Simulation summary

formula & symmetry & functional & remark & formation enthalpy [eV atom⁻¹] & experimental value \\
\hline
AsIn$_{2}$Sb & P$\bar{4}$m2, no. 115 & TPSS & - & -0.1 & - \\
BeSe$_{2}$Sn & R$\bar{3}$m, no. 166 & MS2 & doubtful: it includes the strain energy of another functional's geometry & -0.3 & - \\
HfSi$_{4}$Ti & P2/c, no. 13 & GGA-PBEsol & - & -0.6 & - \\
GeO$_{8}$Si$_{3}$ & P321, no. 150 & GGA-PBE & doubtful: it includes the strain energy of another functional's geometry & -2.5 & - \\
HfO$_{8}$Zr$_{3}$ & P$\bar{4}$2m, no. 111 & GGA-PBEsol & - & -3.6 & - \\
Ga$_{3}$LuO$_{6}$ & R3, no. 146 & r2SCAN meta-GGA & - & -2.5 & - \\
NbO$_{4}$V & Imm2, no. 44 & revPBE & doubtful: it includes the strain energy of another functional's geometry & -2.4 & - \\
NbO$_{6}$Rb$_{2}$Ta & Pmm2, no. 25 & GGA-PBEsol & - & -2.6 & - \\
AlAs$_{3}$GaIn & P3m1, no. 156 & GGA-PBE & doubtful: it includes the strain energy of another functional's geometry & -0.3 & - \\
TaVCSi & R3m & GGA-PBEsol & doubtful: it includes the strain energy of another functional's geometry & -0.5 & - \\
Al$_{2}$NbSe$_{8}$Ta & C2/m, no. 12 & DFT-LDA & - & -0.7 & - \\
HfSi$_{4}$V$_{2}$Zr & Pm, no. 6 & PET-OMat-S (machine-learned potential) & - & -0.6 & - \\
Fe$_{3}$Pd$_{3}$Pt$_{2}$ & P$\bar{4}$m2, no. 115 & r2SCAN meta-GGA & doubtful: it includes the strain energy of another functional's geometry & -0.2 & - \\
B$_{4}$CrNb$_{5}$Ru$_{10}$ & P4/m, no. 83 & GGA-PBE & - & -0.4 & - \\
CaH$_{4}$MgO$_{4}$ & C2/m, no. 12 & r2SCAN+D3(BJ) & - & -2.0 & - \\
spinel cadmium aluminum oxide & Fd$\bar{3}$m, no. 227 & DFT-LDA & doubtful: it includes the strain energy of another functional's geometry & -3.0 & formation enthalpy = -1917 kJ/mol (298 K, Kubaschewski's thermochemical tables) \\
In$_{2}$SSe & Pmn2$_{1}$, no. 31 & SevenNet-0 (machine-learned potential) & - & -0.5 & - \\
CdCl2-type CdBr2 & R-3m & PET-OMat-S+D3(BJ) (machine-learned potential) & - & -1.1 & formation enthalpy = -316.2 kJ/mol (C19, 298.15 K) \\
C$_{2}$SiTa & R3m, no. 160 & PET-MAD-S 1.6 (machine-learned potential) & - & -0.1 & - \\
MoSe$_{4}$Sn & P$\bar{3}$m1, no. 164 & vdW-DF & doubtful: it includes the strain energy of another functional's geometry & -0.2 & - \\
GeMgY & Cmcm, no. 63 & DFT-LDA & - & -0.6 & - \\
KNbO$_{2}$S & P4mm, no. 99 & GGA-PBEsol & - & -2.0 & - \\
O$_{10}$SbTa$_{3}$ & Pm, no. 6 & MACE-MPA-0 (machine-learned potential) & - & -2.5 & - \\
In$_{2}$NP & P$\bar{4}$m2, no. 115 & SevenNet-l3i5 (machine-learned potential) & - & 0.0 & - \\
RhRu$_{4}$ & I4/mmm, no. 139 & PET-OMat-S (machine-learned potential) & - & 0.1 & - \\
Cd$_{2}$Sb$_{2}$Sr & P$\bar{3}$m1, no. 164 & SevenNet-l3i5 (machine-learned potential) & - & -0.5 & - \\
C$_{2}$MoTa & P4/mmm, no. 123 & GGA-PBEsol & - & -0.3 & - \\
Mo$_{3}$N$_{4}$W & P2/m, no. 10 & PET-MAD-S 1.6 (machine-learned potential) & - & -0.5 & - \\
tantalum monophosphide & P$\bar{6}$m2, no. 187 & DFT-LDA & - & -1.0 & - \\
platinum digermanide & Pnnm, no. 58 & vdW-DF-cx & doubtful: it includes the strain energy of another functional's geometry & -0.3 & - \\
Ga$_{2}$Ge$_{2}$Se$_{5}$ & P$\bar{3}$m1, no. 164 & GGA-PBE & doubtful: it includes the strain energy of another functional's geometry & -0.3 & - \\
GeSeSn$_{4}$Te$_{4}$ & R3m, no. 160 & GGA-PBEsol & - & -0.3 & - \\